Calculated properties

## ordered Zn0.5Cd0.5As2 (F222, no. 22), 1 + 1 superlattice
GGA-PBEsol results
E_f: -0.05 eV atom⁻¹

## Al2Co2GeSi (P4/nmm, no. 129), 2 + 2 superlattice
GGA-PBEsol results
E_f: -0.45 eV atom⁻¹

## Cu2HgSbSe4 (I-42m, no. 121)
MS2 results
remark: doubtful: it includes the strain energy of another functional's geometry
E_f: -0.08 eV atom⁻¹

## CoCuF4 (Cmmm, no. 65), 1 + 1 superlattice
r²SCAN results
E_f: -2.04 eV atom⁻¹

## AlCo2Mn (Fm-3m, no. 225)
RPA@PBEsol results
remark: doubtful: it includes the strain energy of another functional's geometry
E_f: -0.29 eV atom⁻¹
measured: AlCo2Mn (alloy, Pm-3m): formation enthalpy -110.4 kJ/mol (298 K, high-temperature direct synthesis calorimetry)

## B2 LiMg
RPA@r²SCAN results
E_f: -0.06 eV atom⁻¹

## AsB4P2Sb (Pm, no. 6), 2 + 2 superlattice
MS2 results
remark: doubtful: it includes the strain energy of another functional's geometry
E_f: -0.14 eV atom⁻¹

## In2S (R-3m)
BEEF-vdW results
remark: doubtful: it includes the strain energy of another functional's geometry
E_f: -0.32 eV atom⁻¹

## Sc2AlGaN4 (Pm), 1 + 1 superlattice
MACE-MPA-0 (machine-learned potential) results
E_f: -1.29 eV atom⁻¹

## CaLaSeTe (P4mm, no. 99), 2 + 2 superlattice
vdW-DF-cx results
remark: doubtful: it includes the strain energy of another functional's geometry
E_f: -1.84 eV atom⁻¹

## CoMnN2 (P-4m2, no. 115), 4 + 4 superlattice
SevenNet-0 (machine-learned potential) results
E_f: -0.13 eV atom⁻¹

## CdHgPb2S3Se (R3m, no. 160), 1 + 1 superlattice
MACE-MPA-0 (machine-learned potential) results
E_f: -0.38 eV atom⁻¹